DFT results

compound; symmetry; case; functional; cell volume per atom [Å^3/atom]; measured
VPtNi; P6̄m2; -; HISS; 12.7; -
SrMgZn₂H₇F; Amm2; -; PET-MAD-S 1.6+D3(BJ) (machine-learned potential); 10.8; -
ZrAuGe2; P4/nmm; -; OFR2; 17.8; -
galena (lead sulfide); Fm3̄m; -; AFQMC; 25.9; volume = 25.91 Å³/atom (150 K, diffraction)
Cs2Bi2O5; P1; -1.5% uniaxial strain along [100]; BEEF-vdW; 25.2; -
Rb2KTlI4; P2/m; -; HSE; 48.4; -
Pd; Fm-3m; +1.6% uniaxial strain along [111]; rSCAN; 15.0; unstrained Pd (Fm-3m): volume = 14.75 Å³/atom (diffraction)
TiFe₅; F4̄3m; at a pressure of 5 GPa; OFR2; 11.7; -
KAuH₂; Immm; -; GGA-PBEsol; 18.6; -
InGaNSb; R3m; -; HISS; 20.7; -
ScCuPb; F4̄3m; -; TM; 20.4; -
Y₃LuB₄; Cm; -1.6% equibiaxial strain in (001); MS-B86bl; 17.7; -
Al₆NP₅; Pmm2; -; GGA-PBEsol; 18.4; -
Sn₆S₃Te₂Se; Cm; -; PET-MAD-S 1.6 (machine-learned potential); 28.6; -
TlKHgTe; F4̄3m; -; MS-B86bl; 35.6; -
BaBiSe₃; Imma; -; GGA-PBEsol; 30.9; BaBiSe3 (P212121): volume = 30.14 Å³/atom (diffraction)
RuGe₂; C2/m; under uniaxial strain of -0.5% in the [100] direction; HSE; 15.3; -
Ta₅Mo₃; P4/mmm; -; r²SCAN; 17.0; -
magnesium silicon nitride (MgSiN₂); Cm; -; r²SCAN; 10.6; -
SnHg₃S₄; P4̄3m; -; TM; 27.6; -
CuAu-type copper indium telluride; -; -; PET-OMAD-S (machine-learned potential); 29.8; CuInTe2 (I-42d): volume = 29.33 Å³/atom (diffraction)
La₂N; P4/mmm; -; GGA-PBEsol; 23.2; -
Sc₃RuGaAl₂Ge₂; Amm2; -; DFT-LDA; 16.6; -
Ga₅P₂As₃; I4̄m2; -; WC; 22.0; -